rutile tin dioxide (P4_2/mnm) (-1.5% strain applied along the [001] axis) was studied in HSE06@PBE, where its calculated min. direct gap equals 2.829 eV. Experiment gives SnO2 (P42/mnm) a band gap of 3.7 eV (n-type). Within DFT-PBEsol, Sn4S7Te (R3m) (+1% biaxial strain in the (0001) plane) is found to have a cell parameter a of 7.581 Å, a c-axis lattice parameter of 17.79 Å, a crystal density of 4.652 g/cm3, an average nearest-neighbour interatomic distance of 2.602 Å, a minimum distance from Sn to its nearest neighbors of 2.575 Å and a longest Sn bond length in the first coordination shell of 2.879 Å. Within r2SCAN+rVV10, TaPtSe4 (P2/m) is found to have a ΔHf of -0.56 eV/atom. Within DFT (LDA), monoclinic NbAs2 (niobium diarsenide) (C2/m) (+4.5% shear, axes [010] and [100]) is found to have a N(E) within ~0.2 eV of EF of 0.101 states/eV per atom, a strain energy Es of 9.599 meV per atom and a shearing stress of 3.892 GPa. Within DFT-PBEsol, rhombohedral BiCrO3 (bismuth chromite) (R32) (-3% strain applied along the [0001] axis) (remark: without LO-TO splitting) is found to have a highest optical phonon frequency at Γ of 612 cm^-1. Pb3Zr2HfO9 (Amm2) was studied in SevenNet-l3i5 (machine-learned potential), where its ΔHf equals -2.48 eV/atom. Within r2SCAN+D3(BJ), orthorhombic ZrSiO4 (zirconium silicate) (Cmmm) is found to have a mean atomic volume of 10.2 Å3/atom. In experiments on ZrSiO4 (I41/amd), the volume is 10.91 Å³/atom (diffraction). tetragonal Ru7Cu (P4/mmm) was studied in vdW-DF, where its N(E) within ~0.2 eV of EF equals 1.742 states/eV per atom. Within DFT-PBEsol, rhombohedral SnSi4 (R3m) (-0.75% (0001) biaxial strain) is found to have a relative change in the (0001) interplanar spacing of 0.389 %. Within DFT-r2SCAN, orthorhombic Cs2HgGeCl6 (Amm2) (remark: doubtful: the gap is so narrow that the bands may be crossed or inverted) is found to have a calculated min. direct gap of 2.003 eV. Within GFN1-xTB (tight binding), rhombohedral Ag3CuI4 (R-3m) is found to have a Voigt–Reuss–Hill shear modulus of 18.64 GPa, a Hill-averaged Young's modulus of 50.87 GPa, an elastic modulus C11 of 85.96 GPa, an elastic modulus C12 of 47.02 GPa and an elastic modulus C13 of 53.37 GPa. Within PBE+D3(BJ), MoNbS4 (P-6m2) (+2.4% biaxial strain in the (0001) plane) is found to have a relative change in the (0001) interplanar spacing of -0.531 %. Ge3Si3N8 (R3) (+0.75% uniaxial strain along [0001]) was studied in HSE06@PBE, where its calculated electronic band gap equals 4.52 eV. monoclinic BaAl2ZrO6 (P2_1/m) (keeping the BaAl2TiO6 lattice) was studied in HSE03, where its calculated electronic band gap equals 3.51 eV. Within rigid-ion Morse (force field), tetragonal Ca2ZrTiO6 (P4/mmm) is found to have a minimum optical phonon frequency ω_min at the Γ point (imaginary modes negative) of -36.34 cm^-1. Within DFT-PBEsol, monoclinic PtNi4CuAl6 (Pm) (+1% strain applied along the [010] axis) is found to have a N(E) within ~0.4 eV of EF of 0.326 states/eV per atom, a strain energy Es of 0.341 meV per atom and an applied uniaxial stress (σ > 0 for tension) of 0.847 GPa.